Q: What does r2SCAN give for V₂CrMo (P4/mmm, No. 123)?
A: The volume per atom is 13.3 A^3/atom.

Task: estimate the r2SCAN result for Sr₂RuAlSe₆ (Fm-3m, No. 225).
Answer: volume per atom 24.7 A^3/atom

In experiments on Li3VO4 (Pmn21), the volume is 10.65 Å³/atom (diffraction).
Q: What does HSE06 give for Li₃VO₄ (P2/c, No. 13)?
A: The volume per atom is 8.4 A^3/atom.

Task: estimate the PBEsol result for Tl₂FeSnTe₄ (I-42m, No. 121).
Answer: volume per atom 30.1 A^3/atom

Task: estimate the PBEsol result for Li₂SOH₂ (Pmn2₁, No. 31).
Answer: volume per atom 10.7 A^3/atom

Q: What does r2SCAN+rVV10 give for C14H24Pb2 (C2/m)?
A: The volume per atom is 10.8 A^3/atom.

Task: estimate the HSE03 result for Mg₂RhAl₃ (R-3m, No. 166) (under an applied pressure of 15 GPa).
Answer: volume per atom 14.8 A^3/atom

Q: What does MEAM (force field) give for Co₃Ni (P6₃/mmc, No. 194) (-0.8% [1-100] uniaxial strain)?
A: The volume per atom is 11.0 A^3/atom.